Simulation summary

Bi<sub>3</sub>SbSe<sub>2</sub>Te<sub>4</sub> (R3m, rhombohedral), -1.5% [1-100] uniaxial strain; PET-OMat-S+D3(BJ) (machine-learned potential) (remark: without LO-TO splitting); highest-frequency Γ mode without LO–TO splitting 171 cm^-1
6H-SiC (P63mc), -1% biaxial strain in the (10-10) plane; GGA-PBEsol (remark: without LO-TO splitting); highest-frequency Γ mode without LO–TO splitting 954 cm^-1 [expt.: unstrained SiC (3-layer polytype, F-43m): highest zone-centre phonon 795 cm⁻¹ (Raman)]
Cu<sub>5</sub>In (P-62m, hexagonal); r²SCAN (remark: without LO-TO splitting); highest-frequency Γ mode without LO–TO splitting 227 cm^-1
Hg5S2SeTe2 (C2/m); GGA-PBEsol (remark: without LO-TO splitting); highest-frequency Γ mode without LO–TO splitting 205 cm^-1
YTlGeCl<sub>6</sub> (P312, trigonal); DFT-LDA (remark: without LO-TO splitting); highest-frequency Γ mode without LO–TO splitting 266 cm^-1
InGa<sub>5</sub>As<sub>6</sub> (R3, rhombohedral); PET-MAD-S 1.6 (machine-learned potential) (remark: without LO-TO splitting); highest-frequency Γ mode without LO–TO splitting 257 cm^-1
RhAsS (P2<sub>1</sub>3, cubic); GGA-PBEsol (remark: without LO-TO splitting); highest-frequency Γ mode without LO–TO splitting 379 cm^-1
Zr5Mo (C2/m), -1.2% biaxial strain in the (001) plane; PET-OMat-S (machine-learned potential) (remark: without LO-TO splitting); highest-frequency Γ mode without LO–TO splitting 185 cm^-1
α-Ti (P6<sub>3</sub>/mmc, hexagonal), under uniaxial strain of +1% in the [11-20] direction, other dimensions fixed; DFT-LDA (remark: without LO-TO splitting); highest-frequency Γ mode without LO–TO splitting 205 cm^-1
ZrCuGa<sub>2</sub> (P4/mmm, tetragonal), at a pressure of 1.5 GPa; SG4 (remark: without LO-TO splitting); highest-frequency Γ mode without LO–TO splitting 262 cm^-1
Mg<sub>2</sub>STe (P3m1, trigonal); PET-OMAD-S (machine-learned potential) (remark: without LO-TO splitting); highest-frequency Γ mode without LO–TO splitting 337 cm^-1
Pt5ZnSe (P4/mmm); HSE (remark: without LO-TO splitting); highest-frequency Γ mode without LO–TO splitting 206 cm^-1
Sr<sub>3</sub>Ga<sub>2</sub>SnSi (Imm2, orthorhombic); GGA-PBEsol (remark: without LO-TO splitting); highest-frequency Γ mode without LO–TO splitting 274 cm^-1
post-perovskite MgGeO<sub>3</sub>, biaxially strained by +1% in the (100) plane; GGA-PBEsol (remark: without LO-TO splitting); highest-frequency Γ mode without LO–TO splitting 702 cm^-1 [expt.: unstrained MgGeO3 (R-3): highest zone-centre phonon 722 cm⁻¹ (powder, Raman and infrared spectroscopy)]
Ni<sub>3</sub>Sn (I4/mmm, tetragonal), biaxially strained by -1% in the (110) plane; r²SCAN (remark: without LO-TO splitting); highest-frequency Γ mode without LO–TO splitting 266 cm^-1
SiTe<sub>2</sub> (Ibam, orthorhombic), biaxially strained by +0.75% in the (001) plane; r²SCAN+D3(BJ) (remark: without LO-TO splitting); highest-frequency Γ mode without LO–TO splitting 413 cm^-1